[PBE0-1/3] LuBr2I in Cmcm, orthorhombic: calculated minimum direct band gap = 4.867 eV
[PBEsol] SrMg2P2 in P-3m1, +1.6% uniaxial strain along [0001]: calculated minimum direct band gap = 2.096 eV
[HSE06] Ca4P2ClBr in P2/m, monoclinic, constrained to the Sr4P2ClBr lattice: calculated minimum direct band gap = 2.456 eV
[PBE0] Ca2BN2Br in R-3m, rhombohedral: calculated minimum direct band gap = 5.168 eV
[DSH] SbSI in C2/m, monoclinic: calculated minimum direct band gap = 2.315 eV; vs lab value: SbSI (phase not stated): smallest direct gap 2.03 eV (thermoabsorption)
[HSEsol] Ag2LiAsSe4 in I-4, tetragonal: calculated minimum direct band gap = 1.368 eV, hole conductivity effective mass (directional harmonic mean) = 0.423 mₑ
[HSE12] Ca2AsPS6 in R3, rhombohedral, +1% (0001) biaxial strain, out-of-plane dimension fixed: calculated minimum direct band gap = 3.862 eV
[r²SCAN+D3(BJ)] Ga2TeSe in P-6m2, hexagonal, uniaxial strain ε = +2.4% along [11-20]: calculated minimum direct band gap = 0.429 eV; vs lab value: GaTe0.5Se0.5 (alloy, monoclinic, C2/m): band gap 1.8 eV (nanostructure, photoluminescence)
[HSE06] CdGa4P4Se in R3m, +5.4% shear strain between [1-100] and [11-20]: calculated minimum direct band gap = 1.872 eV, energy difference ΔE with respect to the unstrained lattice = 9.871 meV/atom, τ_shear = 2.686 GPa
[HSE06] BaCN2 in R-3m, rhombohedral: calculated minimum direct band gap = 5.092 eV
[TPSSh] Al8NP7 in P-4m2, tetragonal, pressure: 3 GPa: calculated minimum direct band gap = 1.543 eV
[QSGW] Ba2BiNbO6 in C2/m, monoclinic, uniaxial strain ε = +1.6% along [001]: calculated minimum direct band gap = 3.755 eV; vs lab value: Ba2BiNbO6 (double perovskite, R-3): smallest direct gap 3.24 eV (film, UV-vis transmission and reflection)
[MGGAC] BeCdSe2 in Pmc21: calculated minimum direct band gap = 2.837 eV
[HSE06] InGa6As5Sb2 in Imm2, orthorhombic, +2% (001) biaxial strain, out-of-plane dimension fixed: calculated minimum direct band gap = 0.292 eV
[HSE06] Cd2SeTe in I-42d: calculated minimum direct band gap = 1.421 eV
[AK13] BaAgSeF in P4/nmm, tetragonal, uniaxial strain ε = +3% along [100]: calculated minimum direct band gap = 2.513 eV